Calculated properties

Within DFT (PBE), Ti₃CN₂ (space group #164) (biaxial ε_∥ = +1.5%, (0001) plane) (remark: without LO-TO splitting) is found to have an ω_max(Γ) of 624 cm-1. K2OsI5Br (space group I4mm) was studied in SevenNet-l3i5 (machine-learned potential) (remark: without LO-TO splitting), where its ω_max(Γ) equals 181 cm-1. Within DFT-LDA, a two-dimensional structure of BP (remark: without LO-TO splitting) is found to have an ω_max(Γ) of 991 cm-1. Within DFT-LDA, rock-salt TiC (space group Fm-3m) (at 4 GPa) (remark: without LO-TO splitting) is found to have an ω_max(Γ) of 566 cm-1. Within PET-MAD-S 1.6 (machine-learned potential), Nb2CSn MAX phase (space group P63/mmc) (remark: without LO-TO splitting) is found to have an ω_max(Γ) of 551 cm-1. Within PBEsol+D3, Mg₂HgSeTe₂ (space group #119) (remark: without LO-TO splitting) is found to have an ω_max(Γ) of 284 cm-1. BaSi2 (space group P6/mmm) was studied in DFT (PBE) (remark: without LO-TO splitting), where its ω_max(Γ) equals 384 cm-1. When BaSi2 (orthorhombic, Pnma) is measured, the highest zone-centre phonon is 486 cm⁻¹ (film, Raman microscopy). ordered Si₀.₁₂₅Ge₀.₈₇₅ (space group #25) was studied in GFN1-xTB (tight binding) (remark: without LO-TO splitting), where its ω_max(Γ) equals 310 cm-1. GePb2 (space group P-3m1) was studied in PET-OMat-S (machine-learned potential) (remark: without LO-TO splitting), where its ω_max(Γ) equals 164 cm-1. Within SevenNet-l3i5 (machine-learned potential), Pt₂Au (space group #164) (at the lattice parameters of Pt₂Pd) (remark: without LO-TO splitting) is found to have an ω_max(Γ) of 156 cm-1. Within SevenNet-l3i5 (machine-learned potential), Cu₆RuPdN₂ (space group #123) (remark: without LO-TO splitting) is found to have an ω_max(Γ) of 631 cm-1. 3R-CaSi2 (space group R-3m) was studied in DFT (PBEsol) (remark: without LO-TO splitting), where its ω_max(Γ) equals 419 cm-1. Measurements on CaSi2 (layered Zintl phase, R-3m) find a highest zone-centre phonon of 415 cm⁻¹ (powder, Raman spectroscopy). CuAu-ordered Ga₀.₅Al₀.₅As (space group #115) was studied in DFT (PBEsol) (remark: without LO-TO splitting), where its ω_max(Γ) equals 369 cm-1. AgAl3 (space group P4/mmm) was studied in EAM (force field) (remark: without LO-TO splitting), where its ω_max(Γ) equals 280 cm-1. ordered Si₀.₇₅Sn₀.₂₅ (space group #115) (biaxial ε_∥ = -0.8%, (001) plane) was studied in MACE-MPA-0 (machine-learned potential) (remark: without LO-TO splitting), where its ω_max(Γ) equals 402 cm-1. Within DFT (PBEsol), cubic perovskite PbSnO₃ (space group #221) (remark: without LO-TO splitting) is found to have an ω_max(Γ) of 677 cm-1.